DFT results

## TiO$_2$ [Pnma], strained +1.5% in shear between [100] and [001]
PBEsol results
energy relative to the unstrained structure: 0.255 meV/atom
shear stress τ: 0.358 GPa

## PdCo2 [Immm]
WC results
magnetic moment per atom: 1.3 μB/atom

## Ga$_6$Te$_3$SeS$_2$, two-dimensional crystal
r²SCAN results
average distance from each atom to its closest neighbor: 2.450 Å
height difference Δz between the highest and lowest atoms: 5.236 Å
cell length a: 3.885 Å
b-axis lattice constant: 19.97 Å
mean Ga-site bond distance (CN = 4): 2.506 Å

## Ge$_3$As$_4$ [P6$_3$/m]
PBE results
electronic DOS in a window of about ±0.4 eV centered on the Fermi energy: 0.251 states/eV per atom

## LiH [Fm-3m], -1.2% biaxial strain in the (111) plane
PBEsol results
cell length a: 3.950 Å
density: 0.856 g/cm3
average distance from each atom to its closest neighbor: 1.975 Å
shortest H–X distance (X in the first shell): 1.975 Å
largest H–ligand distance in the first coordination shell: 1.975 Å
relative change in the (111) interplanar spacing: 0.110 %
lab value: unstrained LiH (Fm-3m): density = 0.77 g/cm³ (293 K, approximate); unstrained LiH (cF8, Fm-3m): a = 4.09 Å

## W4Se7Te [Pm], -1.6% biaxial strain in the (001) plane
GFN1-xTB (tight binding) results
remark: doubtful: it relaxed to a cell whose proportions differ from the given one's by over 8%
energy relative to the unstrained structure: 5.996 meV/atom
avg. in-plane stress (+ = tension): -3.268 GPa

## Hf$_3$S$_2$Se$_3$Te [P3m1], +1.2% biaxial strain parallel to (0001)
r2SCAN+D3(BJ) results
relative change in the (0001) interplanar spacing: -0.543 %

## cubic SrMoO$_3$ [Pm$\bar{3}$m]
PBE results
compression modulus: 184 GPa

## BaCaW$_2$O$_8$ [I$\bar{4}$]
PBEsol results
cell length a: 5.445 Å
length of lattice vector c: 11.91 Å
density: 6.330 g/cm3
average distance from each atom to its closest neighbor: 1.918 Å
largest W–ligand distance in the first coordination shell: 1.789 Å

## Mn3NiSiO7 [P63]
r²SCAN results
magnetic moment per atom: 1.2 μB/atom

## Li$_2$TaSbO$_6$ [R3]
MACE-MPA-0 (machine-learned potential) results
average volume per atom: 11 Å3/atom

## Be2Ta [Fd-3m]
r²SCAN results
remark: without LO-TO splitting
highest optical phonon frequency at Γ: 657 1/cm

## ZrTi$_3$MoN$_5$ [R3m], -2.4% biaxial strain parallel to (0001)
PET-OMat-S (machine-learned potential) results
average volume per atom: 10 Å3/atom

## Ga$_5$AlP$_6$ [Cm], -3% [010] uniaxial strain, lateral dimensions fixed
PBE results
m$_h$* (harmonic average over directions): 0.238 m₀
energy relative to the unstrained structure: 9.836 meV/atom
longitudinal stress in uniaxial tension (+) or compression (−): -4.987 GPa

## In$_3$MnNi$_2$O$_9$ [Cmcm]
r²SCAN results
magnetic moment per atom: 0.4 μB/atom

## IrRu$_7$Ge$_2$Si$_6$ [Pm]
PBE results
mean Ru-site bond distance (CN = 10): 2.674 Å

## ZrSiO4 [Cmmm]
PBE results
average volume per atom: 11 Å3/atom
lab value: ZrSiO4 (I41/amd): volume = 10.93 Å³/atom (diffraction)

## rock-salt CoO [Fm$\bar{3}$m], lattice parameters set to FeO values
r²SCAN results
electronic DOS in a window of about ±0.2 eV centered on the Fermi energy: 1.889 states/eV per atom
average band velocity magnitude at E$_F$: 0.851 10⁵ m/s
spin polarization around the Fermi energy: -99.95 %
maximum site-projected spin moment: 2.645 μ_B
lab value: unstrained CoO (rock salt, Fm-3m): ordered moment = 3.8 μB (for Co)

## RuCo2 [P-3m1], on the lattice of RuIr2
LDA results
magnetic moment per atom: 1.2 μB/atom

## ScCoBO$_4$ [Pmc2$_1$]
r²SCAN results
maximum site-projected spin moment: 2.700 μ_B

## Ga2PN [P-4m2], at 2 GPa
PBE results
cell length a: 3.547 Å
length of lattice vector c: 4.987 Å
density: 4.881 g/cm3
average distance from each atom to its closest neighbor: 2.115 Å
shortest Ga–X distance (X in the first shell): 2.055 Å
largest Ga–ligand distance in the first coordination shell: 2.295 Å

## Ta$_2$HfSnS$_4$ [P$\bar{6}$m2]
PET-MAD-S 1.6 (machine-learned potential) results
average volume per atom: 20 Å3/atom

## TaNiSi$_2$ [I4/mmm]
PET-OMat-S (machine-learned potential) results
compression modulus: 164 GPa

## SnWO$_5$ [I4mm]
PBE results
theoretical VBM–CBM gap: 2.2 eV

## Ba$_3$Sc$_2$O$_6$ [I4/mmm]
LDA results
remark: doubtful: it includes the strain energy of another functional's geometry
E$_f$: -3.4 eV per atom

## FePtNi2 [Pmmm], +2.4% biaxial strain in the (001) plane
LDA results
cell length a: 2.644 Å
b-axis lattice constant: 3.557 Å
length of lattice vector c: 5.066 Å
density: 12.84 g/cm3
average distance from each atom to its closest neighbor: 2.461 Å
shortest Pt–X distance (X in the first shell): 2.533 Å

## rhombohedral Li2ScTaIr4 [No. 166]
PBE results
theoretical VBM–CBM gap: 0.0 eV

## Si$_3$GeSn$_2$ [I$\bar{4}$m2], under an applied pressure of 3 GPa
GW (G0W0 from PBE) results
theoretical minimum direct band gap: 0.771 eV

## β-InSe [P63/mmc], at 1.5 GPa
HSE06 results
theoretical minimum direct band gap: 1.138 eV
lab value: InSe (P63/mmc) at ambient pressure: band gap = 1.27 eV (300 K, optical absorption)

## ZrMoN$_2$ [P$\bar{6}$m2]
WC results
electronic DOS in a window of about ±0.2 eV centered on the Fermi energy: 0.418 states/eV per atom
average band velocity magnitude at E$_F$: 4.701 10⁵ m/s
shear modulus (VRH average): 69.29 GPa
Young's modulus (Voigt–Reuss–Hill average): 190.2 GPa
single-crystal elastic constant C11: 333.5 GPa
single-crystal elastic constant C12: 267.9 GPa

## TiSi$_3$O$_8$ [C2]
PBEsol results
density: 2.088 g/cm3
average distance from each atom to its closest neighbor: 1.637 Å
b-axis lattice constant: 7.575 Å
interaxial angle β in the conventional cell: 90.00 deg

## Mg2AsBr [R3m], at 4 GPa
PBE results
volume change: -12.77 %